{"formula": "MgSiN2", "sg": "P3m1", "xc": "GGA-PBE", "volume per atom [Å³ per atom]": 11}
{"formula": "ordered Ga0.75Al0.25", "sg": "#123", "xc": "GGA-PBE", "remark": "doubtful", "average electron speed at the Fermi level [10⁵ m/s]": 11.62}
{"formula": "ordered Mg0.5Zn0.5O", "sg": "#123", "case": "ε_[100] = -4.5%, uniaxial", "xc": "GGA-PBE", "E(ε) − E(0) [meV atom⁻¹]": 16.18, "uniaxial stress (tension positive) [GPa]": -12.01}
{"formula": "palladium thiophosphate (Pd3P2S8)", "sg": "#164", "case": "biaxial ε_∥ = -1.5%, (0001) plane", "xc": "PET-OMat-S+D3(BJ) (machine-learned potential)", "volume per atom [Å³ per atom]": 21, "measured": "unstrained Pd3P2S8 (P-3m1): volume = 22.54 Å³/atom (diffraction)"}
{"formula": "rock-salt SnS", "sg": "Fm-3m", "xc": "r²SCAN", "compression modulus [GPa]": 59, "measured": "SnS (alpha): bulk modulus = 36.6 GPa"}
{"formula": "CdScAlTe4", "sg": "I-4", "xc": "r²SCAN", "crystal density [g cm⁻³]": 4.711, "mean nearest-neighbour distance [Å]": 2.690, "length of lattice vector a [Å]": 6.236, "unit cell dimension c [Å]": 12.59, "average distance from the Sc site to its 4 nearest neighbors [Å]": 2.806}
{"formula": "Mg2ZnO3", "sg": "#164", "case": "+1% biaxial strain parallel to (11-20), zero out-of-plane strain", "xc": "GGA-PBEsol", "mean nearest-neighbour distance [Å]": 2.117, "d_min(Mg–first shell) [Å]": 2.108, "longest Mg bond length in the first coordination shell [Å]": 2.135}
{"formula": "ZnGeN2", "sg": "R3m", "case": "-1.6% biaxial strain in the (0001) plane", "xc": "GGA-PBEsol", "length of lattice vector a [Å]": 3.132, "unit cell dimension c [Å]": 15.89, "crystal density [g cm⁻³]": 6.124, "mean nearest-neighbour distance [Å]": 1.861, "d_min(N–first shell) [Å]": 1.773, "longest N bond length in the first coordination shell [Å]": 2.075}
{"formula": "Cu6STe5", "sg": "#25", "case": "biaxial ε_∥ = +0.5%, (001) plane", "xc": "r²SCAN", "N(E) within ~0.4 eV of E_F [states/eV per atom]": 0.476}
{"formula": "Zr5AsPTe4", "sg": "R3m", "case": "-1% biaxial strain in the (0001) plane", "xc": "optB88-vdW", "calculated energy band gap [eV]": 0.0}
{"formula": "KNaFeF5", "sg": "C2/m", "xc": "PBE+U", "length of lattice vector a [Å]": 12.73, "cell length b [Å]": 5.651, "unit cell dimension c [Å]": 7.338, "β (conventional cell) [deg]": 116.3}
{"formula": "ordered WGe0.5Si1.5", "sg": "#12", "case": "ε_[100] = +1%, uniaxial", "xc": "GGA-PBEsol", "longest W bond length in the first coordination shell [Å]": 2.682, "average strain perpendicular to the loading direction [%]": -0.165}
{"formula": "ordered RbO3I0.5Br0.5", "sg": "#160", "case": "biaxial ε_∥ = +1%, (10-10) plane", "xc": "r²SCAN", "unit cell dimension c [Å]": 16.21, "crystal density [g cm⁻³]": 4.199, "mean nearest-neighbour distance [Å]": 2.003, "d_min(I–first shell) [Å]": 1.809, "longest I bond length in the first coordination shell [Å]": 1.809}
{"formula": "Ag3Al5", "sg": "#38", "case": "ε_[001] = +1.5%, uniaxial", "xc": "GGA-PBEsol", "remark": "doubtful", "E(ε) − E(0) [meV atom⁻¹]": 0.833}
{"formula": "HgZn3S4", "sg": "P3m1", "case": "+2.25% shear strain between [1-100] and [11-20]", "xc": "r²SCAN", "electron band mass [m₀]": 0.17}
{"formula": "ordered In0.25Sc0.5Al0.25N", "sg": "#156", "xc": "MACE-MPA-0 (machine-learned potential)", "volume per atom [Å³ per atom]": 14}
{"formula": "zinc-blende ZnS", "sg": "F-43m", "case": "+0.75% shear strain between [001] and [110]", "xc": "PET-MAD-S 1.6 (machine-learned potential)", "remark": "without LO-TO splitting", "highest-frequency Γ mode without LO–TO splitting [cm-1]": 278, "measured": "unstrained ZnS (F-43m): highest zone-centre phonon = 276.9 cm⁻¹ (inelastic neutron scattering at room temperature)"}
{"formula": "2H-aluminium phosphide", "case": "biaxial ε_∥ = -3.6%, (11-20) plane", "xc": "WC", "harmonic mean of the directional hole effective masses [m₀]": 0.390, "E(ε) − E(0) [meV atom⁻¹]": 27.32, "mean in-plane stress (negative in compression) [GPa]": -5.725}
{"formula": "Sc3GaO6", "sg": "#148", "xc": "SevenNet-0 (machine-learned potential)", "formation energy per atom [eV atom⁻¹]": -3.1}
{"formula": "InGa5N6", "sg": "#8", "case": "+2% biaxial strain parallel to (001), zero out-of-plane strain", "xc": "GGA-PBE", "electron band mass [m₀]": 0.10}
{"formula": "Sc2AlN3", "sg": "#139", "xc": "GGA-PBE", "formation energy per atom [eV atom⁻¹]": -1.6}
{"formula": "ordered Hf0.25Zr0.5Ti0.25O2", "sg": "#35", "case": "biaxial ε_∥ = +1.6%, (001) plane", "xc": "GGA-PBEsol", "volume per atom [Å³ per atom]": 12}
{"formula": "Cs2Se3", "sg": "#36", "xc": "LDA", "volume per atom [Å³ per atom]": 33, "measured": "volume = 37.86 Å³/atom (diffraction)"}
{"formula": "δ′-NbN", "sg": "P63/mmc", "case": "-0.5% biaxial strain in the (0001) plane", "xc": "GGA-PBE", "calculated energy band gap [eV]": 0.0, "measured": "unstrained NbN (Fm-3m): band gap = 0 eV (a metal, no gap)"}